Calculated properties

GFN1-xTB (tight binding) run on hexagonal close-packed Ti, under biaxial strain of +1.5% in the (0001) plane finished: volume per atom = 18.6 Å^3/atom; vs lab value: unstrained Ti (P63/mmc): volume 17.64 Å³/atom (diffraction)
PBEsol run on rock-salt NaF (Fm-3m) finished: volume per atom = 12.4 Å^3/atom; vs lab value: volume 12.44 Å³/atom (303 K, diffraction)
optB88-vdW run on full-Heusler LuPd2Sn finished: volume per atom = 19.2 Å^3/atom; vs lab value: volume 18.34 Å³/atom (diffraction)
Tersoff (force field) run on zincblende SiGe (F-43m) finished: volume per atom = 21.3 Å^3/atom
PBEsol run on Mg3Sb2 (P-3m1) finished: volume per atom = 25.8 Å^3/atom; vs lab value: volume 26.18 Å³/atom (diffraction)
PBE run on SiSn (Imm2) finished: volume per atom = 29.7 Å^3/atom
PET-OMat-S (machine-learned potential) run on rocksalt HfC finished: volume per atom = 12.5 Å^3/atom
PET-OMat-S (machine-learned potential) run on A15 V3Si (Pm-3n), at a pressure of 12 GPa finished: volume per atom = 12.2 Å^3/atom; vs lab value: V3Si (Pm-3n) at ambient pressure: volume 13.24 Å³/atom (diffraction)
PET-OMat-S (machine-learned potential) run on t-ZrO2, under biaxial strain of +3% in the (001) plane finished: volume per atom = 12.1 Å^3/atom; vs lab value: unstrained ZrO2 (P42/nmc): volume 11.13 Å³/atom (diffraction)
PET-OMAD-S (machine-learned potential) run on LiPdIn2 (Fm-3m) finished: volume per atom = 17.3 Å^3/atom
PBE run on AgAuSn (R3m) finished: volume per atom = 21.0 Å^3/atom
PBEsol run on delafossite AgInO2 (R-3m), under biaxial strain of +0.5% in the (0001) plane finished: volume per atom = 14.7 Å^3/atom; vs lab value: unstrained AgInO2 (R-3m): volume 14.63 Å³/atom (diffraction)
PBEsol run on Li2ZrN2 (P-3m1) finished: volume per atom = 10.0 Å^3/atom
PET-OMAD-S (machine-learned potential) run on Sr4SO3 (Pm-3m) finished: volume per atom = 19.7 Å^3/atom
r²SCAN run on B2 CoAl (Pm-3m) finished: volume per atom = 11.3 Å^3/atom
r²SCAN run on rutile-type OsO2, under biaxial strain of -1.5% in the (110) plane finished: volume per atom = 10.4 Å^3/atom; vs lab value: unstrained OsO2 (P42/mnm): volume 10.75 Å³/atom (diffraction)
LDA run on PbCdSe2 (R-3m) finished: volume per atom = 24.3 Å^3/atom
PET-OMAD-S (machine-learned potential) run on PbAs2O6 (P-31m) finished: volume per atom = 13.0 Å^3/atom
PBEsol run on CaF2-type NiSi2, at a pressure of 10 GPa finished: volume per atom = 12.3 Å^3/atom; vs lab value: NiSi2 (Fm-3m) at ambient pressure: volume 13.17 Å³/atom (diffraction)
rSCAN run on sphalerite ZnSe, under biaxial strain of +2% in the (111) plane finished: volume per atom = 23.2 Å^3/atom; vs lab value: unstrained ZnSe (F-43m): volume 22.76 Å³/atom (diffraction)
PET-OMat-S (machine-learned potential) run on AuIn2 (Fm-3m) finished: volume per atom = 24.5 Å^3/atom; vs lab value: volume 22.91 Å³/atom (diffraction)
PBEsol run on γ-MgAgSb finished: volume per atom = 22.6 Å^3/atom; vs lab value: MgAgSb (I-4c2): volume 22.27 Å³/atom (diffraction)
PBEsol run on WTaC (R3m) finished: volume per atom = 12.9 Å^3/atom
EAM (force field) run on fcc Ag, at a pressure of 3 GPa finished: volume per atom = 16.6 Å^3/atom; vs lab value: Ag (Fm-3m) at ambient pressure: volume 17.06 Å³/atom (diffraction)
PET-OMAD-S (machine-learned potential) run on chalcopyrite CdGeAs2 finished: volume per atom = 25.0 Å^3/atom
PW91 run on sulvanite-type Cu3VSe4 finished: volume per atom = 22.2 Å^3/atom
PBE run on CaCN2 (R-3m) finished: volume per atom = 14.8 Å^3/atom; vs lab value: volume 14.54 Å³/atom (diffraction)
PET-OMAD-S (machine-learned potential) run on β-PbF2 finished: volume per atom = 17.1 Å^3/atom; vs lab value: volume 17.46 Å³/atom (diffraction)
PBEsol+D3(BJ) run on rocksalt MgS finished: volume per atom = 16.7 Å^3/atom; vs lab value: volume 17.61 Å³/atom (diffraction)
GFN1-xTB (tight binding) run on Ga4PAs3 (P-43m) finished: volume per atom = 23.6 Å^3/atom
PET-OMAD-S (machine-learned potential) run on AgIn (P-3m1) finished: volume per atom = 20.4 Å^3/atom
PBEsol run on Nb2TiC3 (P-3m1) finished: volume per atom = 10.7 Å^3/atom